DFT results

Crystal & Space group & System & experiment & Method & Remark & Result \\
\hline
rhombohedral ordered AlP0.5As0.5 & R3m & - & - & PET-OMat-S+D3(BJ) (machine-learned potential) & - & isotropic shear modulus μ (Hill approximation) 42.61 GPa; VRH-averaged elastic modulus E 108.8 GPa; second-order elastic constant C11 146.5 GPa; second-order elastic constant C12 53.10 GPa; second-order elastic constant C13 43.65 GPa; second-order elastic constant C33 155.8 GPa \\
trigonal GaSc2N3 & P-3m1 & at the lattice parameters of Sc2AlN3 & - & GGA-PBEsol & - & isotropic shear modulus μ (Hill approximation) 138.9 GPa; VRH-averaged elastic modulus E 351.7 GPa; second-order elastic constant C11 477.8 GPa; second-order elastic constant C12 157.3 GPa; second-order elastic constant C13 126.8 GPa \\
Hf2VNbN4 & P-6m2 & - & - & PET-MAD-S 1.6 (machine-learned potential) & - & isotropic shear modulus μ (Hill approximation) 183.1 GPa; VRH-averaged elastic modulus E 446.6 GPa; second-order elastic constant C11 519.8 GPa; second-order elastic constant C12 164.3 GPa; second-order elastic constant C13 102.5 GPa; second-order elastic constant C33 610.9 GPa \\
Pb3HgTe4 & R-3m & - & - & GFN1-xTB (tight binding) & - & isotropic shear modulus μ (Hill approximation) 40.48 GPa; VRH-averaged elastic modulus E 105.3 GPa; second-order elastic constant C11 140.6 GPa; second-order elastic constant C12 43.93 GPa; second-order elastic constant C13 77.67 GPa; second-order elastic constant C33 112.2 GPa \\
BaSrIn2O5 & Cc & - & - & GGA-PBE & - & isotropic shear modulus μ (Hill approximation) 39.98 GPa; VRH-averaged elastic modulus E 104.9 GPa \\
orthorhombic ordered Cd0.25Zn0.75O & Amm2 & - & - & MACE-MPA-0 (machine-learned potential) & - & isotropic shear modulus μ (Hill approximation) 32.38 GPa; VRH-averaged elastic modulus E 88.75 GPa; VRH Poisson's ratio 0.370; aggregate compressional wave velocity VP 5.239 km s⁻¹; transverse elastic wave velocity in the polycrystal 2.376 km s⁻¹; Debye temperature from elastic wave velocities 335.1 K \\
MgAg6P4 & P-6m2 & - & - & MACE-MPA-0 (machine-learned potential) & - & isotropic shear modulus μ (Hill approximation) 5.75 GPa; VRH-averaged elastic modulus E 16.84 GPa; second-order elastic constant C11 86.85 GPa; second-order elastic constant C12 82.31 GPa; second-order elastic constant C13 67.83 GPa; second-order elastic constant C33 97.84 GPa \\
rhombohedral As2SeTe2 & R-3m & - & - & PET-OMAD-S+D3(BJ) (machine-learned potential) & - & isotropic shear modulus μ (Hill approximation) 24.91 GPa; VRH-averaged elastic modulus E 64.83 GPa; relative energy vs. the C2/m polymorph -84.83 meV atom⁻¹; VRH Poisson's ratio 0.301 \\
rhombohedral ordered Ga0.5In1.5O3 & R-3 & - & - & GGA-PBE & - & isotropic shear modulus μ (Hill approximation) 59.98 GPa; VRH-averaged elastic modulus E 154.8 GPa; second-order elastic constant C11 258.3 GPa; second-order elastic constant C12 113.2 GPa; second-order elastic constant C13 63.64 GPa \\
orthorhombic W5Ti2 & Fmmm & - & - & EAM (force field) & - & isotropic shear modulus μ (Hill approximation) 106.8 GPa; VRH-averaged elastic modulus E 276.2 GPa \\
SnSi7 & P-43m & on the lattice of GeSi7 & - & MACE-MPA-0 (machine-learned potential) & - & isotropic shear modulus μ (Hill approximation) 34.12 GPa; VRH-averaged elastic modulus E 92.56 GPa; second-order elastic constant C11 137.5 GPa; second-order elastic constant C12 92.51 GPa; second-order elastic constant C44 45.08 GPa \\
tetragonal MnLiAs & P4/nmm & - & ordered moment = 3.72 μB (for Mn, at 1.6 K, by neutron diffraction, on a powder) & GGA-PBEsol & - & isotropic shear modulus μ (Hill approximation) 32.86 GPa; VRH-averaged elastic modulus E 79.27 GPa; largest single-site spin moment (m_max) 2.931 μ_B; VRH Poisson's ratio 0.206; aggregate compressional wave velocity VP 4.262 km s⁻¹; transverse elastic wave velocity in the polycrystal 2.593 km s⁻¹ \\
orthorhombic titanium orthosilicate (TiSiO4) & Pnc2 & - & - & rigid-ion Morse (force field) & doubtful: it relaxed to a cell whose proportions differ from the given one's by over 8% & isotropic shear modulus μ (Hill approximation) 96.65 GPa; VRH-averaged elastic modulus E 244.6 GPa \\
W3ZrS3Se5 & P3m1 & - & - & GFN1-xTB (tight binding) & - & isotropic shear modulus μ (Hill approximation) 28.99 GPa; VRH-averaged elastic modulus E 74.04 GPa; second-order elastic constant C11 157.8 GPa; second-order elastic constant C12 42.64 GPa; second-order elastic constant C13 14.52 GPa; second-order elastic constant C33 78.28 GPa \\
cubic Lu4PN3 & Pm-3m & - & - & GGA-PBEsol & doubtful & isotropic shear modulus μ (Hill approximation) 114.4 GPa; VRH-averaged elastic modulus E 268.6 GPa; second-order elastic constant C11 315.1 GPa; second-order elastic constant C12 48.20 GPa; second-order elastic constant C44 103.3 GPa; VRH Poisson's ratio 0.174 \\
Ga2PAs & P3m1 & - & - & GGA-PBEsol & - & isotropic shear modulus μ (Hill approximation) 47.27 GPa; VRH-averaged elastic modulus E 117.7 GPa; second-order elastic constant C11 146.4 GPa; second-order elastic constant C12 48.98 GPa; second-order elastic constant C13 32.41 GPa \\
monoclinic ordered Sb2Se0.5Te2.5 & C2/m & - & - & PET-MAD-S 1.6+D3(BJ) (machine-learned potential) & - & isotropic shear modulus μ (Hill approximation) 17.56 GPa; VRH-averaged elastic modulus E 43.95 GPa; VRH Poisson's ratio 0.252; aggregate compressional wave velocity VP 2.908 km s⁻¹; transverse elastic wave velocity in the polycrystal 1.675 km s⁻¹; Debye temperature from elastic wave velocities 174.5 K \\
cubic caesium calcium chloride & - & - & - & GGA-PBE & - & isotropic shear modulus μ (Hill approximation) 13.45 GPa; VRH-averaged elastic modulus E 34.02 GPa; second-order elastic constant C11 51.04 GPa; second-order elastic constant C12 10.60 GPa; second-order elastic constant C44 10.18 GPa \\
orthorhombic AgCoRhNb & Pmmm & - & - & MACE-MPA-0 (machine-learned potential) & - & isotropic shear modulus μ (Hill approximation) 80.14 GPa; VRH-averaged elastic modulus E 210.8 GPa; VRH Poisson's ratio 0.315; aggregate compressional wave velocity VP 5.403 km s⁻¹; transverse elastic wave velocity in the polycrystal 2.806 km s⁻¹; Debye temperature from elastic wave velocities 380.9 K \\
rhombohedral Si2CN & R-3m & - & - & PET-MAD-S 1.6 (machine-learned potential) & - & isotropic shear modulus μ (Hill approximation) 147.6 GPa; VRH-averaged elastic modulus E 363.4 GPa; second-order elastic constant C11 523.7 GPa; second-order elastic constant C12 105.5 GPa; second-order elastic constant C13 49.38 GPa; second-order elastic constant C33 570.0 GPa \\
tetragonal niobium(III) nitride (NbN) & I4_1md & - & NbN (hexagonal epsilon-NbN, P63/mmc): shear modulus = 200.5 GPa (ceramic, 300 K, ultrasonic interferometry); NbN (ε, hexagonal, P63/mmc): Young's modulus = 480 GPa & SevenNet-0 (machine-learned potential) & - & isotropic shear modulus μ (Hill approximation) 144.3 GPa; VRH-averaged elastic modulus E 374.6 GPa; second-order elastic constant C11 558.5 GPa; second-order elastic constant C12 214.7 GPa; second-order elastic constant C13 195.2 GPa; second-order elastic constant C33 470.6 GPa \\
SrPbZr2O6 & Amm2 & - & - & MACE-MPA-0+D3(BJ) (machine-learned potential) & - & isotropic shear modulus μ (Hill approximation) 62.12 GPa; VRH-averaged elastic modulus E 159.8 GPa \\
trigonal Hf3Sr2BaO9 & P-3m1 & - & - & MACE-MPA-0 (machine-learned potential) & - & isotropic shear modulus μ (Hill approximation) 96.81 GPa; VRH-averaged elastic modulus E 242.2 GPa; second-order elastic constant C11 288.7 GPa; second-order elastic constant C12 95.13 GPa; second-order elastic constant C13 104.0 GPa; second-order elastic constant C33 275.0 GPa \\
open-framework Si (Si24) & Cmcm & - & Si (Fd-3m): shear modulus = 68.1 GPa (Voigt average of single-crystal constants), Young's modulus = 162 GPa, Vickers hardness = 12 GPa, longitudinal speed of sound = 8.43 km/s (approximate, anisotropic); Si (phase not stated): Poisson's ratio = 0.22 (single crystal, listed for {111} silicon) & r²SCAN & - & isotropic shear modulus μ (Hill approximation) 52.37 GPa; VRH-averaged elastic modulus E 130.2 GPa; VRH Poisson's ratio 0.243; Vickers hardness HV from an empirical formula 7.908 GPa; aggregate compressional wave velocity VP 8.473 km s⁻¹ \\